Ba₂ZrSnO₆ (Fm3̄m), Bi-for-Sn substitution (Bi_{Sn}), 1 in 4 by r2SCAN+rVV10 (remark: doubtful) => net spin magnetic moment per cell 0.407 μ_B, maximum site-projected spin moment 0.077 μ_B
rock-salt CrN (Fm-3m), (001) surface, 4.1 Å film by PBEsol+SOC (remark: not the ground state) => work function 4.0 eV
SrCu2O2 (Fddd), Ga substituting for Cu, 1 in 12 by HSE06 => theoretical largest eigenvalue gap in the neighborhood of the Fermi level 1.997 eV, theoretical HOMO-LUMO energy gap ΔEHL 1.997 eV [expt.: undoped SrCu2O2 (I41/amd): band gap 3.3 eV]
Zr₂TiAl₃ (P6₃/mmc), neutral missing Ti atom (v_{Ti}), 36-atom cell by PBEsol (remark: doubtful: the average over energy may be far from the value at the Fermi level itself, and can even change the other way) => average DOS within approximately ±0.4 eV of the Fermi level 0.871 states/eV per atom
In₃AlP₄ (I4̄2m), Zn-for-In substitution (Zn_{In}) (site 1 of 2), 1 in 12 by MACE-MPA-0 (machine-learned potential) => ΔE_sub 0.0 eV
Sn₂Te₅ (C2/m), (010) surface plane, 6.4 Å film by HSE06 => theoretical smallest direct gap 0.414 eV
Ca3Ga2Ge4 (C2/m), (010) surface, 6.1 Å film by r²SCAN (remark: doubtful: the cells may differ in a second way, such as a distortion that only some of them made, so their differences needn't come from the stated change) => average DOS within approximately ±0.2 eV of the Fermi level 0.347 states/eV per atom
KRbCa₂As₂ (P4mm) by PBEsol => V/N 33 A^3/atom
IrCo₂Ni, (112̄0)-oriented film, about 8 Å thick by TM => average DOS within approximately ±0.2 eV of the Fermi level 1.149 states/eV per atom, spin polarization ratio near the Fermi energy -49.36 %, maximum site-projected spin moment 2.026 μ_B
Zr2SeTe3, sheet by r²SCAN => conduction band minimum below the vacuum level 5.0 eV
Ga4AlP2As3 (Imm2), Bi substituting for As (site 2 of 3), 1 in 15 by PBEsol => ΔE_sub 1.4 eV
Ti₃Co₂Au₃ (P6̄2m), (101̄0) surface plane, 17.6 Å film by HSE06 (remark: doubtful: it includes the strain energy of another functional's geometry) => E_surf 2.5 J/m2
Cu₃AsS₄ (P4̄3m), Ta-for-As substitution (Ta_{As}), 1 in 4 by TPSS (remark: doubtful: it includes the strain energy of another functional's geometry) => ΔE_sub -2.4 eV
RbNaZnS2 (C2/c), neutral S vacancy, 30-atom cell by r²SCAN => average outward movement of the atoms coordinating the defect site -0.357 Å, largest displacement of a host atom 0.529 Å
BaSr₃Pd₂Ag₆Ga₈ (Fmm2) by r²SCAN => average DOS within approximately ±0.4 eV of the Fermi level 0.488 states/eV per atom
Ca₃Mg₂Al (P4/mmm), (110) surface plane, 10.8 Å film by r2SCAN+rVV10 (remark: doubtful: it includes the strain energy of another functional's geometry) => E_surf 0.8 J/m2
PbAl₂TiO₆ (C2/c), (001) surface plane, 11.1 Å film by vdW-DF-C09 => ionization energy 6.1 eV
SiTe₂ (C2/c), B-for-Si substitution (B_{Si}), 1 in 12 by HSE06+D3(BJ) => ΔE_sub 1.7 eV
La₃IrPt (C2/m), (001) surface plane, 9.4 Å film by PBEsol => average DOS within approximately ±0.2 eV of the Fermi level 0.747 states/eV per atom
Pd2In (C2/m), neutral Pd vacancy (next to 5 In and 7 Pd), 36-atom cell, Pd-rich by r2SCAN+D3(BJ) (remark: doubtful: it includes the strain energy of another functional's geometry) => formation enthalpy 1.4 eV
Al₂B₆P₂Sb₅As (Cm) by r²SCAN (remark: doubtful: the cell and its end members may not have kept one structure) => mixing enthalpy with respect to Pm AlB₃PAs₃ and Pm AlB₃PSb₃ -18.50 meV atom⁻¹
In₂GaAs₂Sb (P3̄m1), (101̄0) surface plane, 10.2 Å film by HSE06 => work function 4.1 eV
Y₂SiSe (R3̄m), (112̄0) surface plane, 6.1 Å film by mBEEF => theoretical band-gap energy 0.0 eV
CsH₂N (P1), O-for-N substitution (O_{N}), 1 in 8 by PBEsol+D3(BJ) => theoretical largest eigenvalue gap in the neighborhood of the Fermi level 1.242 eV, theoretical HOMO-LUMO energy gap ΔEHL 0.000 eV